We ran PBEsol on InLa3S (space group Pm-3m) (remark: without LO-TO splitting) and found that its maximum zone-center phonon frequency (no LO-TO splitting) is 366 cm⁻¹. When PtNb2Ta2 (space group Cm) (uniaxially strained by +1.2% along [010]) is calculated with PBEsol (remark: without LO-TO splitting), the maximum zone-center phonon frequency (no LO-TO splitting) is 239 cm⁻¹. We ran MACE-MPA-0 (machine-learned potential) on C40 TaGe2 (applied [0001]–[1-100] shear of +2.25%) (remark: without LO-TO splitting) and found that its maximum zone-center phonon frequency (no LO-TO splitting) is 239 cm⁻¹. When CuSnS3 (space group R-3) is calculated with r2SCAN+D3(BJ) (remark: without LO-TO splitting), the maximum zone-center phonon frequency (no LO-TO splitting) is 352 cm⁻¹. We ran PBEsol on Ag8SF6 (space group R-3) (+1.5% equibiaxial strain in (10-10)) (remark: without LO-TO splitting) and found that its maximum zone-center phonon frequency (no LO-TO splitting) is 368 cm⁻¹. When GaLuY2N (space group P4/mmm) is calculated with PBEsol (remark: without LO-TO splitting), the maximum zone-center phonon frequency (no LO-TO splitting) is 464 cm⁻¹. We ran HSE06 on ordered LiIn0.5Ga0.5O2 (space group I-4) (pressure: 6 GPa) (remark: without LO-TO splitting) and found that its maximum zone-center phonon frequency (no LO-TO splitting) is 697 cm⁻¹. We ran r²SCAN on LiI (space group P63/mmc) (remark: without LO-TO splitting) and found that its maximum zone-center phonon frequency (no LO-TO splitting) is 266 cm⁻¹. Experimentally, LiI (Fm-3m) has a highest zone-centre phonon of 144 cm⁻¹ (film, far-infrared transmission). We ran PBEsol on AlNbO4 (space group Cmmm) (remark: without LO-TO splitting) and found that its maximum zone-center phonon frequency (no LO-TO splitting) is 820 cm⁻¹. We ran optB88-vdW on Cu3Hf (space group Pm-3m) (using the VCu3 cell parameters) (remark: without LO-TO splitting) and found that its maximum zone-center phonon frequency (no LO-TO splitting) is 239 cm⁻¹. When SrO4I2 (space group Ccce) is calculated with r2SCAN+D3(BJ) (remark: without LO-TO splitting), the maximum zone-center phonon frequency (no LO-TO splitting) is 738 cm⁻¹. When Pt5Ti (space group Cmmm) is calculated with SevenNet-l3i5 (machine-learned potential) (remark: without LO-TO splitting), the maximum zone-center phonon frequency (no LO-TO splitting) is 205 cm⁻¹. We ran PBEsol on TiIr (space group Cmmm) (-0.75% biaxial strain in the (001) plane) (remark: without LO-TO splitting) and found that its maximum zone-center phonon frequency (no LO-TO splitting) is 313 cm⁻¹. When RhAlLi2O4 (space group P2/m) is calculated with HSE06 (remark: without LO-TO splitting), the maximum zone-center phonon frequency (no LO-TO splitting) is 648 cm⁻¹. When CoMo2Ti3 (space group P4/mmm) is calculated with r²SCAN (remark: without LO-TO splitting), the maximum zone-center phonon frequency (no LO-TO splitting) is 304 cm⁻¹. We ran PET-MAD-S 1.6 (machine-learned potential) on Ca3PN3 (space group P4/mmm) (using the Ca3BN3 cell parameters) (remark: without LO-TO splitting) and found that its maximum zone-center phonon frequency (no LO-TO splitting) is 1028 cm⁻¹. When SnO2 (space group I-4) is calculated with r²SCAN (remark: without LO-TO splitting), the maximum zone-center phonon frequency (no LO-TO splitting) is 847 cm⁻¹. Experimentally, SnO2 (rutile, P42/mnm) has a highest zone-centre phonon of 779.5 cm⁻¹ (powder, 80 K, Raman spectroscopy). When HgTe (space group P42/mnm) (+1% equibiaxial strain in (001)) is calculated with optPBE-vdW (remark: without LO-TO splitting), the maximum zone-center phonon frequency (no LO-TO splitting) is 123 cm⁻¹. As measured, HgTe (zinc blende, F-43m) has a highest zone-centre phonon of 116 cm⁻¹ (film, 1.5 K, resonant Raman scattering). When ordered Cd0.25Zn0.75Se (space group P-4m2) (-1.5% equibiaxial strain in (110)) is calculated with HSE06 (remark: without LO-TO splitting), the maximum zone-center phonon frequency (no LO-TO splitting) is 232 cm⁻¹. When Li7O2I3 (space group I4/mmm) (on the lattice of Li7O2Br3) is calculated with PET-OMat-S (machine-learned potential) (remark: without LO-TO splitting), the maximum zone-center phonon frequency (no LO-TO splitting) is 617 cm⁻¹. We ran PBEsol on Mg4SrK (space group F-43m) (remark: without LO-TO splitting) and found that its maximum zone-center phonon frequency (no LO-TO splitting) is 230 cm⁻¹. When CaGeF6 (space group R-3) is calculated with r²SCAN (remark: without LO-TO splitting), the maximum zone-center phonon frequency (no LO-TO splitting) is 649 cm⁻¹. We ran PET-OMAD-S (machine-learned potential) on Cu2CdGeS2Se2 (space group C2) (remark: without LO-TO splitting) and found that its maximum zone-center phonon frequency (no LO-TO splitting) is 347 cm⁻¹. When hcp Ca (space group P63/mmc) is calculated with PET-OMAD-S (machine-learned potential) (remark: without LO-TO splitting), the maximum zone-center phonon frequency (no LO-TO splitting) is 155 cm⁻¹. When ordered Cd0.8Hg0.2S0.6Te0.4 (space group R3m) is calculated with Stillinger-Weber (force field) (remark: without LO-TO splitting), the maximum zone-center phonon frequency (no LO-TO splitting) is 353 cm⁻¹. We ran LDA on Co3SnGe2 (space group P6/mmm) (remark: without LO-TO splitting) and found that its maximum zone-center phonon frequency (no LO-TO splitting) is 328 cm⁻¹. When Cu3Au-type Pt3Hf (ε_biax = -2.25% in the (001) plane, all other strains zero) is calculated with PBEsol (remark: without LO-TO splitting), the maximum zone-center phonon frequency (no LO-TO splitting) is 192 cm⁻¹. We ran r²SCAN on BiIrSr2O6 (space group P-1) (remark: not the ground state; doubtful; without LO-TO splitting) and found that its maximum zone-center phonon frequency (no LO-TO splitting) is 661 cm⁻¹. When Pt2InSn (space group P4/mmm) is calculated with LDA (remark: without LO-TO splitting), the maximum zone-center phonon frequency (no LO-TO splitting) is 167 cm⁻¹. When Y4P3Sb (space group Cmmm) (on the lattice of Y4As3Sb) is calculated with HSE06 (remark: without LO-TO splitting), the maximum zone-center phonon frequency (no LO-TO splitting) is 276 cm⁻¹. We ran PBEsol on Nb3Hg (space group Pm-3n) (remark: without LO-TO splitting) and found that its maximum zone-center phonon frequency (no LO-TO splitting) is 208 cm⁻¹. When AgAuCl4 (space group C2/c) (-2% biaxial strain in the (001) plane) is calculated with rVV10 (remark: without LO-TO splitting), the maximum zone-center phonon frequency (no LO-TO splitting) is 324 cm⁻¹.